Within LDA, α-Co (No. 194) is found to have an elastic constant C13 of 146.6 GPa, an elastic constant C33 of 496.5 GPa, an elastic constant C44 of 116.2 GPa, a largest spin moment on one atom of 1.573 μB, a Poisson's ratio (Hill average) of 0.293 and a longitudinal speed of sound in a polycrystal of 6.705 km/s. In the lab, Co (P63/mmc) shows a C13 of 102.7 GPa (single crystal, 300 K), a C33 of 358.1 GPa (hcp), a C44 of 75.33 GPa (α (hcp), single crystal, 298 K, adiabatic), an ordered moment of 1.71 μB (powder, for Co), a Poisson's ratio of 0.32 (α (hexagonal)) and a longitudinal speed of sound of 5.88 km/s (293 K). Ir5Sn7 (I4mm) (-1.5% uniaxial strain along [001]) was studied in revTPSS (remark: doubtful), where its density of states within about 0.4 eV of the Fermi level equals 0.360 states/eV per atom. Within r2SCAN+D3(BJ)-ATM, orthorhombic La4N2S3 (No. 58) is found to have a lowest optical phonon at the zone centre (negative if imaginary) of 35.23 cm⁻¹. monoclinic Mo3WS6Se2 (No. 6) was studied in optB86b-vdW (remark: doubtful: it includes the strain energy of another functional's geometry), where its formation energy equals -0.94 eV/atom. Pb3NAs (Pnma) was studied in PET-OMat-S (machine-learned potential) (remark: doubtful: it relaxed to a cell whose proportions differ from the given one's by over 8%; without LO-TO splitting), where its highest zone-center phonon equals 282 cm-1. trigonal Al3P2As (No. 156) (-0.75% uniaxial strain parallel to [1-100]) was studied in PET-OMAD-S (machine-learned potential), where its volume equals 21.2 Å³/atom. Within MACE-MPA-0 (machine-learned potential), a sheet of PbCuO2 (remark: without LO-TO splitting) is found to have a highest zone-center phonon of 486 cm-1. tetragonal SeMoO6 (No. 123) was studied in LDA (remark: without LO-TO splitting), where its highest zone-center phonon equals 737 cm-1.